Compound, Symmetry, Case, Method, Remark, Result, expt.
Ti4CoIrAl4, "P-1, triclinic", -, v2-sregTM, -, calculated band gap 0.0 eV, -
CdRuPdIn, "F-43m, cubic", on the lattice of MgRuPdIn, DFT-PBEsol, -, lowest optical phonon at the zone centre (negative if imaginary) 160.3 cm⁻¹, -
ZrTi2AgN, "P4/mmm, tetragonal", -, DFT-PBEsol, -, lowest optical phonon at the zone centre (negative if imaginary) 120.2 cm⁻¹, -
Zn3Hg3SeTe5, Pmm2, -, PET-OMat-S+D3(BJ) (machine-learned potential), -, lowest optical phonon at the zone centre (negative if imaginary) 11.79 cm⁻¹; mean lattice thermal conductivity at 300 K 0.602 W/(m K); mean lattice thermal conductivity at 300 K with a single isotope of each element 0.608 W/(m K), -
tellurium (Te), "Fmmm, orthorhombic", -, rev-vdW-DF2, -, volume 31 Å³ per atom, Te (P3121): volume 34.00 Å³/atom (diffraction)
R-13 (CClF3), "Cmc2_1, orthorhombic", at 8 GPa, r²SCAN+D3(BJ)-ATM, -, volume 12 Å³ per atom, -
H3F2, "P1, triclinic", -, r²SCAN+D3(BJ), -, density 1.222 g/cm³; mean distance to the nearest neighbour 0.932 Å; shortest distance from H to its first shell of neighbours 0.743 Å, -
Nb3Ni, "Pm-3n, cubic", -, DFT-HSE06, -, lowest optical phonon at the zone centre (negative if imaginary) 107.2 cm⁻¹, -
Ti2PtRhCu2Al2, "P-4m2, tetragonal", -, SG4, "doubtful: the average over energy may be far from the value at the Fermi level itself, and can even change the other way", density of states within about 0.2 eV of the Fermi level 0.653 states/eV per atom, -
MnFe2ZnN, P4/mmm, +2% biaxial strain in the (110) plane, DFT-HSE06, -, volume 12 Å³ per atom, -
PbSnS2, Cm, -, BEEF-vdW, -, volume 28 Å³ per atom, -
Mg2SnSiN4, "I-42m, tetragonal", -1.5% uniaxial strain along [100], HSE06+BSE, -, refractive index at 589 nm with excitons 2.326, -